NbN (P-62m) / DFT (PBEsol) / density of states within about 0.2 eV of the Fermi level: 0.144 states/eV per atom
MnSe (P63mc) / PET-OMat-S (machine-learned potential) (remark: not the ground state) / bulk modulus: 47 GPa
ZnTe (F-43m), +2.4% biaxial strain in the (001) plane / PBE+D3(BJ) (remark: without LO-TO splitting) / highest zone-center phonon: 192 cm⁻¹; vs measured: unstrained ZnTe (zinc blende, F-43m): highest zone-centre phonon = 177 cm⁻¹ (single crystal, 300 K, off-resonance Raman)
VTaSiN (R3m), at 1.5 GPa / DFT (PBEsol) / density of states within about 0.2 eV of the Fermi level: 0.883 states/eV per atom / mean Fermi velocity: 3.077 10⁵ m/s
Ga2In4P3As3 (Cm), -1.5% biaxial strain parallel to (001) / PET-OMat-S+D3(BJ) (machine-learned potential) / volume: 24.6 Å³ per atom
GePb7C7Sn (P3m1) / MACE-MPA-0 (machine-learned potential) / volume: 20.0 Å³ per atom
ordered Zr0.25Hf0.75Si (Pm), -2.4% biaxial strain parallel to (001) / DFT (PBE) / longest distance from Zr to its first shell of neighbours: 2.923 Å / strain normal to the (001) plane: 2.128 %
MnLi2F4 (Cmmm), +1% biaxial strain parallel to (001) / DFT (PBEsol) / calculated band gap: 1.87 eV
SiCO4 (P21), -2.4% biaxial strain in the (001) plane / DFT (PBEsol) / energy relative to the unstrained cell: 5.929 meV/atom / mean in-plane stress, positive in tension: -3.635 GPa
SiSe2 (Pa-3) / r²SCAN+D3(BJ) / calculated band gap: 0.00 eV; vs measured: SiSe2 (phase not stated): band gap = 2.4 eV
ordered Ga0.5Al0.5N (P3m1) / SevenNet-l3i5+D3(BJ) (machine-learned potential) / volume: 10.9 Å³ per atom
ordered Si0.5Ge0.5 (Pmma) / DFT-LDA / shear modulus (Hill average): 61.28 GPa / Young's modulus (Hill average): 148.4 GPa / Poisson's ratio (Hill average): 0.211 / Vickers hardness (empirical estimate): 9.253 GPa / longitudinal speed of sound in a polycrystal: 6.419 km/s
ordered Cs0.5Rb0.5SnBr3 (P4/mmm) / DFT (PBE) / volume: 41.0 Å³ per atom
SnZn2Ag (F-43m) / RPBE / formation energy: 0.17 eV per atom
PdPtSe2S2, sheet, +2.25% uniaxial strain along a shortest lattice vector / SCAN / electron affinity: 4.23 eV
Co3LuP2 (P6/mmm) / PET-OMat-S (machine-learned potential) (remark: without LO-TO splitting) / highest zone-center phonon: 392 cm⁻¹
W2AlAgO8 (P2/c) / r²SCAN+rVV10 (remark: doubtful: it includes the strain energy of another functional's geometry) / formation energy: -2.29 eV per atom
MoO3, atomically thin sheet / DFT (PBEsol) / lattice constant a: 3.672 Å / lattice constant b: 3.852 Å / mean distance to the nearest neighbour: 1.760 Å / height between the outermost atoms: 6.277 Å / shortest distance from O to its first shell of neighbours: 1.672 Å / longest distance from O to its first shell of neighbours: 1.931 Å
V3HfN4 (Pm-3m) / PET-OMAD-S (machine-learned potential) / formation energy: -1.30 eV per atom
Ag2W3 (Fmmm), -1.2% biaxial strain parallel to (100) / EAM (force field) / volume: 16.5 Å³ per atom
Ti2Sc2O7 (Fd-3m) / DFT (PBEsol) / calculated smallest direct gap: 2.271 eV
TaHf3C4 (R-3m) / DFT (PBEsol) (remark: doubtful: it includes the strain energy of another functional's geometry) / formation energy: -0.99 eV per atom
NbBiPb2O6 (Amm2) / RPBE (remark: doubtful: it relaxed to a cell whose proportions differ from the given one's by over 8%) / formation energy: -1.58 eV per atom
CdPbSeTe (R3m), -1.5% uniaxial deformation along [11-20] / SevenNet-0 (machine-learned potential) / volume: 29.0 Å³ per atom